crystal & space group & system & measured & method & cell volume per atom [Å³ per atom] \\
\hline
monoclinic Cd₂MgCaSe₄ & P2/m & - & - & r2SCAN meta-GGA & 23.2 \\
monoclinic ZrSn₂S₄Se₂ & Cm & - & - & r2SCAN+rVV10 & 24.4 \\
cubic BaSrMgWO₆ & F4̄3m & at a pressure of 5 GPa & - & r2SCAN meta-GGA & 12.5 \\
orthorhombic Sc₃Ir₃Co₃Al₂In & Imm2 & - & - & DFT-LDA & 14.1 \\
KAlSiO4 & I-4 & - & KAlSiO4 (P63): volume 14.32 Å³/atom (diffraction) & revTPSS & 15.8 \\
orthorhombic Ba₃SiO & Imma & - & - & r2SCAN+rVV10 & 30.3 \\
Mg2Cd3Te5 & I-4m2 & - & - & vdW-DF2 & 38.6 \\
LaIrPt & Imma & - & - & MS-PBEl & 19.0 \\
ferroelectric lithium tantalate & R3c & +3% equibiaxial strain in (0001) & unstrained LiTaO3 (R3c): volume 10.57 Å³/atom (293 K, diffraction) & r2SCAN meta-GGA & 11.0 \\
rhombohedral RbAsTe₂ & R3m & - & - & TPSS & 34.5 \\
SrLi2SiTe4 & I-42m & +1.6% biaxial strain in the (001) plane & - & MACE-MPA-0 (machine-learned potential) & 30.5 \\
hexagonal Ti₃Pt & P6₃/mmc & - & Ti3Pt (Pm-3n): volume 15.91 Å³/atom (diffraction) & r2SCAN meta-GGA & 16.2 \\